Calculated properties

Calculations on zinc-blende magnesium telluride with PET-OMat-S (machine-learned potential) yield a Voigt–Reuss–Hill shear modulus of 8.60 GPa, a VRH Young's modulus of 23.55 GPa, a c11 of 36.14 GPa, a c12 of 26.89 GPa, a c44 of 13.01 GPa and a Poisson's ratio νH in the Hill approximation of 0.369.

With DFT-PBEsol, we obtain for HfGeSi2O8 [Pm] an effective mass of electrons of 0.58 m0.

With DFT-r2SCAN, we obtain for TiNbGe2 [Cmmm] (-1% biaxial strain parallel to (001)) a maximum distance from Ge to its first-shell neighbors of 3.062 angstrom and a strain along the (001) plane normal of 0.938 %.

With DFT-PBEsol, we obtain for actinium(III) bromide [P6_3/m] a low-frequency dielectric constant of 8.5.

Calculations on Ge6SSe3Te2 [C2/m] with PET-MAD-S 1.6 (machine-learned potential) yield an E_form of -0.08 eV atom⁻¹.

Calculations on Mg2ZrO4 [Imma] with HSE06@PBE yield a computed bandgap of 5.89 eV.

With PET-OMat-S (machine-learned potential), we obtain for InGaN2 [P-4m2] (+3.6% shear strain between [110] and [001]) (remark: without LO-TO splitting) an ω_max(Γ) of 592 1/cm.

Calculations on Ag3AuI4 [P3m1] (-1% biaxial strain parallel to (0001)) with PET-OMAD-S+D3(BJ) (machine-learned potential) yield an elastic strain energy of 1.129 meV atom⁻¹ and an average of the two in-plane principal stresses (tension taken as positive) of -0.652 GPa.

Calculations on LaIrP [I4_1md] (-2.25% biaxial strain in (110), no Poisson relaxation) with optB88-vdW yield a N(E) within ~0.2 eV of EF of 0.635 states/eV per atom.

Calculations on Au3InSn4 [P-3m1] (-0.75% biaxial strain parallel to (11-20)) with PET-MAD-S 1.6 (machine-learned potential) yield a volume of 24.4 Å³/atom.

Calculations on w-BN [P63mc] (-0.8% uniaxial strain along [11-20]) with GFN1-xTB (tight binding) yield a computed minimum direct energy gap of 9.644 eV. Measurements on BN (hexagonal layered, P63/mmc) find a smallest direct gap of 6.36 eV (film, 300 K, photocurrent excitation spectroscopy).

With DFT-PBE, we obtain for SiC [Imm2] a density of 3.097 g/cm^3, a mean nearest-neighbor separation of 1.815 angstrom, a cell length a of 2.909 angstrom, a b lattice parameter of 3.115 angstrom, a c lattice constant of 14.23 angstrom and an average of the 4 shortest interatomic distances from the C site of 1.825 angstrom. As measured, SiC (P63mc) has a density of 3.217 g/cm³ (green abrasive grain, 99.5% SiC).

With PET-OMat-S (machine-learned potential), we obtain for Nb2CrN3 [P-6m2] an E_form of -0.87 eV atom⁻¹.

Calculations on ZrNiSi4 [R-3m] with PET-OMat-S (machine-learned potential) yield a Voigt–Reuss–Hill shear modulus of 63.01 GPa, a VRH Young's modulus of 161.1 GPa, a c11 of 193.9 GPa, a c12 of 97.14 GPa, a c13 of 63.20 GPa and a c33 of 259.4 GPa.

Calculations on Y2Mn11Co6C3 [R-3m] with DFT-PBE yield a magnetic moment of 0.60 μB/atom.

With MACE-MPA-0 (machine-learned potential), we obtain for NaAuClBr [R3m] (on the lattice of NaAgClBr) a frequency of the lowest Γ-point optical mode (negative values denote imaginary frequencies) of -47.63 1/cm.